Computed values

Compound; Symmetry; System; Method; Remark; Result; observed
La4Y3AlO12; P-1; -; GGA-PBEsol; -; theoretical E_g (direct) 4.296 eV; -
Hf5In11; P4mm; -; MACE-MPA-0 (machine-learned potential); without LO-TO splitting; highest optical phonon frequency at Γ 153 cm^-1; -
GeIBr2; C2/m; at 2 GPa; GW (G₀W₀@r²SCAN); -; theoretical E_g (direct) 4.360 eV; -
Ti2Rh2CoCuAl2; P-4m2; -; PET-OMat-S (machine-learned potential); -; "C44 92.79 GPa; Poisson's ratio from the Hill-averaged bulk and shear moduli 0.331; longitudinal wave speed c_L in a polycrystal 5.888 km s⁻¹; shear sound speed (polycrystalline) 2.963 km s⁻¹; θ_D from the mean sound velocity 412.3 K"; -
C4H7I2NS2; Cc; at 5 gigapascals; rVV10; -; cell volume per atom 12.2 Å^3/atom; C4H7I2NS2 (Cc) at ambient pressure: volume = 15.58 Å³/atom (293 K, diffraction)
Cs2O (cesium oxide); R-3m; -; SevenNet-0 (machine-learned potential); -; cell volume per atom 40.1 Å^3/atom; -
MnIr4CuAl2; P4/mmm; -; r2SCAN meta-GGA; doubtful; net magnetic moment μ 0.00 μB per atom; -
Nb6AlSb; Pm-3; on the lattice of Nb6AlGa; HSE06 hybrid DFT; -; density of states within about 0.2 eV of the Fermi energy 1.017 states/eV per atom; -
ordered Cd0.5Hg0.25Zn0.25Se; Imm2; -; Stillinger-Weber (force field); -; "G_Hill 27.91 GPa; Hill-averaged Young's modulus 71.96 GPa; maximum phonon frequency at Γ (simulation cell) 301.2 cm^-1; ΔE relative to the Amm2 configuration -0.876 meV atom⁻¹; Poisson's ratio from the Hill-averaged bulk and shear moduli 0.289; longitudinal wave speed c_L in a polycrystal 3.858 km s⁻¹"; -
SrPbO3 (strontium plumbate); Pm-3m; -; rMS-RPBEl; -; cell volume per atom 15.9 Å^3/atom; SrPbO3 (Pnma): volume = 14.54 Å³/atom (diffraction)
C2H10N2Se5; P21212; -; LAK; -; theoretical electronic band gap 0.88 eV; -
IrCo3; C2/m; -; r2SCAN meta-GGA; -; net magnetic moment μ 1.64 μB per atom; -
MgTaRh2; P4/mmm; -; r2SCAN meta-GGA; doubtful: it relaxed to a cell whose proportions differ from the given one's by over 8%; cell volume per atom 15.6 Å^3/atom; -
ordered BiSbSe1.5Te1.5; Imm2; -; PET-OMat-S (machine-learned potential); -; ΔH_f -0.04 eV/atom; -
Y3ScO6; R-3; at 16 gigapascals; DD-RSH-CAM; -; theoretical E_g (direct) 7.962 eV; -
CoRu2; Cmcm; -; HSE06 hybrid DFT; -; cell volume per atom 12.2 Å^3/atom; -
LaCoNb2O7Br; P4/mmm; +0.75% equibiaxial strain in (001); AM05; -; "density of states within about 0.4 eV of the Fermi energy 0.390 states/eV per atom; electron spin polarization in an energy window around E_F -76.00 %; maximum site-projected spin moment 2.509 μ_B"; -
Fe2Mn; C2/m; -; DFT-LDA; -; "density of states within about 0.4 eV of the Fermi energy 1.131 states/eV per atom; maximum site-projected spin moment 1.767 μ_B"; -
As2TeSeBr2; Cm; -; DFT-LDA; doubtful: it includes the strain energy of another functional's geometry; relative energy taking the Pm atomic ordering with 46% unlike-species pairs as zero 91.73 meV atom⁻¹; -
CaCo5; P6/mmm; -; r2SCAN meta-GGA; -; cell volume per atom 14.0 Å^3/atom; -
Mg3In2Si3; Immm; -; GGA-PBEsol; -; density of states within about 0.2 eV of the Fermi energy 0.336 states/eV per atom; -
CrMnSb2O8; Cmmm; -; HSE06 hybrid DFT; -; theoretical electronic band gap 1.98 eV; -
Au3NbTe4; Ima2; -; GGA-PBEsol; -; cell volume per atom 27.0 Å^3/atom; -
Rb2MnFeC6N6; Fm-3m; uniaxial [111] strain of -0.5%; GGA-PBEsol; -; "unit cell dimension a 9.892 Å; density 3.005 g/cc; avg. NN distance r_NN 1.559 Å; shortest Mn–X distance (X in the first shell) 1.906 Å; maximum first-shell bond length around manganese 1.906 Å; average Poisson strain 0.238 %"; -